[SCAN] GaB2NP2 [#156]: electron effective mass = 0.24 mₑ
[PBEsol] MnFeGa2 [#225]: bulk modulus B0 = 169 GPa
[r2SCAN] Pb2CdSn2S5 [R-3m]: V/N = 24.5 Å³ per atom
[r²SCAN+D3(BJ)] CaAl2S4 [R-3m] (remark: without LO-TO splitting): highest optical phonon frequency at Γ = 599 cm-1
[PBEsol] HfPdCu4 [#216]: bulk modulus B0 = 180 GPa
[OFR2] Lu4O4HF3 [#6]: computed band-gap energy = 4.35 eV
[PBEsol] BaSrZr2O6 [#121]: maximum phonon frequency at Γ (simulation cell) = 785.8 cm-1
[r2SCAN] CsNaHgO2 [I4mm]: electron effective mass = 0.73 mₑ
[LAK] CdAt2 [I-42d] (remark: doubtful: it includes the strain energy of another functional's geometry): E_form = -0.89 eV per atom
[AM05] Zr2PdAu3 [#99]: average DOS within approximately ±0.2 eV of the Fermi level = 0.444 states/eV per atom
[HSE06] Co2NiAl [P4/mmm], at 3 GPa (remark: without LO-TO splitting): highest optical phonon frequency at Γ = 347 cm-1
[r²SCAN+D3(BJ)-ATM+SOC] Al6P2As3Sb [P-4m2]: hole effective mass (harmonic mean over directions) = 0.338 mₑ
[r2SCAN] YInGaAlSb4 [#6]: V/N = 33.7 Å³ per atom
[PET-OMAD-S (machine-learned potential)] Pb6SSe5 [#12]: bulk modulus B0 = 48 GPa
[PBEsol] VCoGe [P63/mmc]: V/N = 12.1 Å³ per atom
[LDA] ZrGa2 [#191]: V/N = 16.8 Å³ per atom; vs observed: ZrGa2 (Cmmm): volume = 17.69 Å³/atom (diffraction)
[OFR2] AlNbO4 [#13]: E_form = -2.92 eV per atom
[PBE0] AuAgCl6 [#149], +3.38% [0001]/[1-100] shear strain: computed band-gap energy = 1.48 eV
[PBEsol] ZrTa2Ga4 [#139]: ρ(300 K) = 36.2 μΩ-cm
[PET-OMAD-S (machine-learned potential)] B2PAs [#122], +1.6% equibiaxial strain in (100), other strain components zero: strain energy per atom = 6.969 meV/atom, ⟨σ∥⟩ (tension positive) = 5.319 GPa
[PET-MAD-S 1.6 (machine-learned potential)] Pb3Sn2Se4Te [#160], +6.75% [0001]/[1-100] shear strain: softest optical mode frequency at q = 0 (negative if unstable) = 25.69 cm-1
[HSE06] Fe2Co3 [#139]: net magnetization = 2.32 μB per atom
[TM] In3BN2P2 [P-4m2], -1.5% biaxial strain in the (001) plane: average DOS within approximately ±0.2 eV of the Fermi level = 0.140 states/eV per atom, strain energy per atom = 3.787 meV/atom, ⟨σ∥⟩ (tension positive) = -2.215 GPa
[r²SCAN+D3(BJ)-ATM] Si2N2O [#36], -1.6% (100) biaxial strain: V/N = 11.5 Å³ per atom; vs observed: unstrained Si2N2O (Cmc21): volume = 11.82 Å³/atom (diffraction)
[HSE06] SrAgO2 [#123], under uniaxial strain of -0.8% in the [001] direction: softest optical mode frequency at q = 0 (negative if unstable) = 102.8 cm-1
[optB86b-vdW] Ga5AgS8 [#216] (remark: doubtful: it includes the strain energy of another functional's geometry): E_form = -0.65 eV per atom
[r2SCAN] ZrV5O3 [#157]: V/N = 11.4 Å³ per atom
[r2SCAN] Si2Al3 [R-3m], on the lattice of Ga2Al3: average DOS within approximately ±0.2 eV of the Fermi level = 0.391 states/eV per atom, ħω_p (directional average) = 11.91 eV, in-plane Drude plasma frequency = 12.05 eV, unscreened plasma frequency along c = 11.62 eV, ρ × λ (directional average) = 5.351 10⁻¹⁶ Ω m², bulk resistivity × MFP, basal plane = 5.293 10⁻¹⁶ Ω m²
[r2SCAN] Cs2Na2TiTe4 [#21]: ε∞ (isotropic average) = 4.082, direction-averaged n(0) = 2.021
[PET-OMat-S (machine-learned potential)] Al5N2P3 [#44]: softest optical mode frequency at q = 0 (negative if unstable) = 116.5 cm-1
[PET-MAD-S 1.6 (machine-learned potential)] LaRh2Zn3 [#191], under uniaxial strain of -1% in the [1-100] direction: softest optical mode frequency at q = 0 (negative if unstable) = 87.83 cm-1
[PBEsol] Ba2Sb [#225]: V/N = 44.5 Å³ per atom